First-principles data

At the CHGNet 0.3.0 (machine-learned potential) level, Rh3Pd [I4/mmm] shows a volume of 14.5 Å³/atom.
At the PBEsol level, ordered PbS0.6Te0.4 [I-4m2] shows a volume of 33.9 Å³/atom.
At the LDA level, CaYCd2 [Fm-3m] shows a volume of 24.5 Å³/atom.
According to SOGGA, BaAgGa [P4/nmm] has a volume of 26.9 Å³/atom.
According to r2SCAN+D3(BJ), ordered ZnBr0.5Cl1.5 [Fmm2] has a volume of 25.0 Å³/atom.
According to PBEsol, PdPt2Sb2 [R-3m] (under uniaxial strain of -1% in the [1-100] direction) has a volume of 19.5 Å³/atom.
According to PBEsol, Ti2TaRe3 [P3m1] has a volume of 15.1 Å³/atom.
At the r2SCAN level, pyrite-type PbO2 shows a volume of 12.9 Å³/atom. Experimentally, PbO2 (P42/mnm) has a volume of 13.88 Å³/atom (diffraction).
According to HSE06, FrTlIBr [P2/m] has a volume of 49.5 Å³/atom.
According to r2SCAN, ZrPtCu2 [P4/mmm] has a volume of 15.3 Å³/atom.
At the PET-OMAD-S (machine-learned potential) level, Cd2Zn4S3Se3 [P3m1] (-0.5% biaxial strain in the (10-10) plane) shows a volume of 22.4 Å³/atom.
According to PBEsol, Sc2CrAuC [P4/mmm] (P = 4 GPa) has a volume of 14.9 Å³/atom.
According to HSE06, Ca2MgTeO6 [C2/m] has a volume of 11.7 Å³/atom.
At the r2SCAN50 level, tetragonal BaPbO3 [I4/mcm] shows a volume of 14.8 Å³/atom. Experimentally, BaPbO3 (C2/m) has a volume of 15.47 Å³/atom (diffraction).
According to r2SCAN, Au3GeS4 [I-42m] has a volume of 21.8 Å³/atom.
At the LDA level, Cs2Ba2AsSb [P4mm] shows a volume of 44.6 Å³/atom.